| Crystal | Symmetry | System | Functional | Remark | Volume per atom [Å3/atom] | lab value |
|---|---|---|---|---|---|---|
| Co2 Ni1 Si6 | I4/mmm | - | MACE-MPA-0 (machine-learned potential) | - | 13 | - |
| HfTiO4 | Pmmm | +1% biaxial strain in the (001) plane | DFT (PBEsol) | - | 12 | - |
| C1 Ge3 Si2 Sn2 | Amm2 | - | SevenNet-l3i5 (machine-learned potential) | doubtful: it relaxed to a cell whose proportions differ from the given one's by over 8% | 22 | - |
| Ge2 Si1 Sn1 | Cm | -1% [100] uniaxial strain | PET-OMat-S+D3(BJ) (machine-learned potential) | - | 25 | - |
| O5 V1 W1 | I4mm | under 6 GPa | MACE-MPA-0 (machine-learned potential) | - | 17 | - |
| C2 Si1 Sn3 | P3m1 | - | DFT-LDA | - | 18 | - |
| SnGe9 | Cm | - | DFT (PBEsol) | - | 24 | - |
| In1 La1 O1 Te1 | R3m | - | DFT (PBEsol) | - | 26 | - |
| Cd5 S6 Zn1 | P3m1 | under biaxial strain of -1% in the (0001) plane | CHGNet 0.3.0 (machine-learned potential) | - | 25 | - |
| C1 N1 Ti1 V1 | R3m | - | PET-MAD-S 1.6 (machine-learned potential) | - | 9 | - |
| C2 Hf1 N2 Ti5 | C2 | - | GFN1-xTB (tight binding) | - | 12 | - |
| K1 Nb2 O6 Rb1 | P4/mmm | -1.6% [001] uniaxial strain | SevenNet-l3i5 (machine-learned potential) | - | 13 | - |
| spinel magnesium chromite | - | -2.4% [111] uniaxial strain | PET-OMat-S (machine-learned potential) | not the ground state | 11 | unstrained MgCr2O4 (Fd-3m): volume 10.33 Å³/atom (diffraction) |
| As4 Cd2 Ge1 Sn1 | I-4 | - | PET-OMat-S (machine-learned potential) | - | 28 | - |
| Co3 Ge2 Pt1 Si2 | Pm | +2% [001] uniaxial strain | DFT (PBEsol) | - | 13 | - |
| C4 Cr1 Ta1 Ti2 | Cmmm | - | DFT (PBE) | - | 10 | - |